{"compound": "Sc2IrO6", "space_group": "P42/mnm", "method": "Boltzmann equation in r²SCAN", "relative coherence contribution to the lattice thermal conductivity at 300 K (BTE, r2SCAN) [%]": 2.53, "mean relative phonon linewidth at 300 K (BTE, r2SCAN) [%]": 1.64}
{"compound": "CsRbCdSiSe4", "space_group": "C2/c", "method": "r²SCAN+rVV10", "r2SCAN-BTE phonon thermal conductivity at 300 K, maximised over all directions [W/m·K]": 0.41}
{"compound": "Ba10Ru6O31", "space_group": "P31m", "method": "DFT-r2SCAN", "formation energy [eV atom⁻¹]": -1.93}
{"compound": "Fe3Mn15V3Si7", "space_group": "R3", "system": "double counting: fixed, bands: r2scan, kelvin: 600", "method": "r²SCAN+DMFT at 600 K with a fixed double counting", "remark": "with mostly assumed scattering", "S²σ (paramagnetic, DMFT, T = 600 K) [μW/(cm K²)]": 10.0, "electronic contribution to the thermal conductivity of the paramagnetic phase at 600 K (DMFT) [W/m·K]": 7.8}
{"compound": "IrOs6Re", "space_group": "Pmm2", "method": "DFT-r2SCAN", "TDDFT reflectance at 58.4 nm [%]": 43.0, "TDDFT reflectance at 30.4 nm [%]": 1.51, "absorption length at 58.4 nm (TDDFT) [nm]": 3.4, "absorption length at 30.4 nm (TDDFT) [nm]": 21.3}
{"compound": "AlLiSi7As2", "space_group": "P63mc", "system": "temperature: 300", "method": "DFT-HSE06", "τ_4ph⁻¹/τ_tot⁻¹ for heat-carrying phonons at T = 300 K (HSE06, Boltzmann equation) [%]": 8.8, "phonon MFP at 50% of cumulative κL at 300 K from the HSE06 Boltzmann transport equation [nm]": 89.7}
{"compound": "TiSi2-type titanium digermanide", "method": "DFT-r2SCAN", "formation energy [eV atom⁻¹]": -0.39}
{"compound": "Mo19S32", "space_group": "R3m", "method": "DFT-HSE06", "calculated Eg^dir [eV]": 0.14}
{"compound": "Nb5C4N", "space_group": "R3m", "method": "isotropic Eliashberg theory in r²SCAN", "isotropic Eliashberg Tc [K]": 16.6}
{"compound": "Ni2SiAs", "space_group": "Pmn21", "method": "DFT-r2SCAN", "net magnetization [μ_B/atom]": 0.00}
{"compound": "2H-gallium(III) antimonide", "measured": "GaSb (P63mc): band gap 0.84 eV (nanostructure, monochromated valence EELS onset)", "method": "DFT-HSE06", "calculated electronic band gap [eV]": 0.70}
{"compound": "Ta2SnCoO8", "space_group": "C2/c", "method": "r²SCAN+U, with HSE06's ε∞", "low-frequency dielectric constant": 17.3}
{"compound": "(C2H6)(CH4)(HCl)2(PBrF2)", "space_group": "P1", "method": "DD-r²SCANH with spin-orbit coupling", "offset of the lowest direct gap above the band gap computed with DD-r²SCANH [eV]": 0.03}
{"compound": "wurtzite AlAs", "space_group": "P63mc", "system": "temperature: 300, bands: hse06, carriers: holes, doping: 19", "measured": "AlAs (zincblende, F-43m): hole mobility 200 cm²/(V s) (300 K, intrinsic)", "method": "AMSET (r²SCAN's bands fitted to HSE06's, with spin-orbit coupling)", "μh (AMSET, 300 K) [cm2/V·s]": 175, "hole mobility μh at 300 K along the second-highest-mobility axis (AMSET) [cm2/V·s]": 217, "polar optical phonon (POP) fraction of intrinsic hole scattering at 300 K [%]": 89, "polar optical phonon scattering rate of holes in the pure crystal at 300 K [per ps]": 14.0, "AMSET-calculated mobility at 300 K for a hole concentration of 10¹⁹ cm⁻³ [cm2/V·s]": 72, "σ (p = 10¹⁹ cm⁻³, 300 K, AMSET) [S/cm]": 116}
{"compound": "SnHfSe4", "space_group": "P2/c", "method": "r²SCAN+rVV10", "net magnetization [μ_B/atom]": 0.00}
{"compound": "GaIn4N5", "space_group": "P21", "method": "r²SCAN with the gap of HSE06, with independent particles", "film extinction coefficient at 193 nm": 1.23, "n_film(193 nm)": 2.24}
{"compound": "wolframite-type scandium orthotantalate", "space_group": "P2/c", "method": "DFT-r2SCAN", "optical dielectric constant calculated with r2SCAN": 4.66}
{"compound": "SmTaO4", "space_group": "C2/c", "method": "DFT-r2SCAN", "remark": "4f moments left out", "net magnetization [μ_B/atom]": 0.00}
{"compound": "Cd4Mg7Ag2I18Br6", "space_group": "P312", "method": "DFT-HSE06", "calculated electronic band gap [eV]": 3.58}
{"compound": "Ni3Fe", "space_group": "P63/mmc", "measured": "Ni3Fe (Pm-3m): volume 11.14 Å³/atom (diffraction)", "method": "DFT-r2SCAN", "atomic volume [Å3/atom]": 10.8}
{"compound": "WB2 (tungsten diboride)", "space_group": "R-3m", "system": "spin-orbit: if heavy", "method": "Eliashberg theory (on r²SCAN's linear response, with PBEsol's spin-orbit correction)", "isotropic Eliashberg Tc (r2SCAN, SOC-corrected where applicable) [K]": 2.4, "anisotropic Eliashberg Tc with the r2SCAN functional (incl. SOC correction, if any) [K]": 2.9, "EPC constant λ": 0.52, "logarithmic average phonon frequency ω_log [meV]": 29.0, "Sommerfeld coefficient γ (r2SCAN, SOC-corrected where applicable) [mJ/(mol K²)]": 3.33, "intrinsic London penetration depth from r²SCAN, with any correction for spin-orbit coupling [nm]": 36}
{"compound": "Cu3O", "space_group": "P42/nnm", "method": "DFT-r2SCAN", "formation energy [eV atom⁻¹]": -0.28}
{"compound": "AlHg2AgTe4", "space_group": "Pc", "system": "temperature: 300, bands: hse06, doping: 19", "method": "Boltzmann transport at a constant relaxation time (r²SCAN's bands fitted to HSE06's, with spin-orbit coupling)", "thermopower at n = 10¹⁹ cm⁻³ and T = 300 K within the constant scattering time approximation [uV/K]": -57, "electron inertial (conductivity) effective mass at 300 K for n = 10¹⁹ cm⁻³ [m₀]": 0.11, "Nv*K* (n-type, 10¹⁹ cm⁻³, 300 K)": 0.7, "power factor S²σ at optimal electron doping at 300 K for a relaxation time of 10 fs [μW/(cm K²)]": 1.1, "(S²σ)_max for electron doping along the highest-PF axis (CRTA, τ = 10 fs, T = 300 K) [μW/(cm K²)]": 1.2, "thermoelectric power factor (PF) anisotropy ratio, best/worst axis, with electron doping optimized for the best axis (T = 300 K)": 1.2}
{"compound": "In2WO4", "space_group": "P-3m1", "system": "(01-12) surface", "method": "DFT-r2SCAN", "remark": "perhaps lowered by a distortion", "E_surf [J/m²]": 0.03}
{"compound": "ScCuS2", "space_group": "P3m1", "system": "(11-20) surface", "method": "DFT-r2SCAN", "E_surf [J/m²]": 0.73}
{"compound": "GaSe", "space_group": "P-6m2", "measured": "electronic permittivity 7.3 (ε, single crystal, in the basal plane, 298 K, near 1 um, interference fringes)", "method": "r²SCAN with independent particles and HSE06's gap", "polarization anisotropy of the absorption onset [eV]": 1.43, "IPA optical dielectric constant": 7.39, "photovoltaic efficiency limit for an absorber thickness of 500 nm [%]": 18.4, "α at λ = 589 nm [per μm]": 1.14}
{"compound": "AlZnIr4Sc2", "space_group": "P4/mmm", "system": "spin-orbit: if heavy", "method": "Eliashberg theory (on r²SCAN's linear response, with PBEsol's spin-orbit correction)", "isotropic Eliashberg Tc (r2SCAN, SOC-corrected where applicable) [K]": 0.0, "anisotropic Eliashberg Tc with the r2SCAN functional (incl. SOC correction, if any) [K]": 0.0, "r2SCAN e-ph coupling parameter λ (incl. SOC correction, if any)": 0.17, "logarithmic average phonon frequency ω_log in r2SCAN, including any spin-orbit correction [meV]": 16.5, "Sommerfeld coefficient γ (r2SCAN, SOC-corrected where applicable) [mJ/(mol K²)]": 6.93, "λ⟨ω²⟩ [meV²]": 84}
{"compound": "In6Hg3P7Se2", "space_group": "Imm2", "method": "r²SCAN+rVV10", "modulus of elasticity in shear [GPa]": 21, "E [GPa]": 56}
{"compound": "TaO2F", "space_group": "P3121", "method": "DFT-r2SCAN", "atomic volume [Å3/atom]": 15.0}
{"compound": "AgCl (silver monochloride)", "space_group": "Pm-3m", "method": "r²SCAN+rVV10", "minimum eigenvalue of the hole effective-mass tensor [m₀]": 1.35, "maximum eigenvalue of the hole effective-mass tensor [m₀]": 1.35, "energy separation between the VBM and the opposite-spin valence band edge [eV]": 0.00, "splitting between the top two valence bands at the VBM [eV]": 0.00}
{"compound": "2H-tungsten(IV) selenide", "space_group": "P63/mmc", "method": "r²SCAN+D4", "r2SCAN-BTE phonon thermal conductivity at 300 K, maximised over all directions [W/m·K]": 57.11, "ΔκL/κL from natural to isotopically pure composition (r2SCAN+vdW, 300 K) [%]": 7.4}
{"compound": "Li18ZnNi3Mn4C8O24F18", "space_group": "P3", "method": "DFT-r2SCAN", "crystallographic density Dx [g/cm3]": 3.47, "formation energy ΔEcp relative to the most competing phases [meV/atom]": 36, "E_coh [eV atom⁻¹]": 4.96}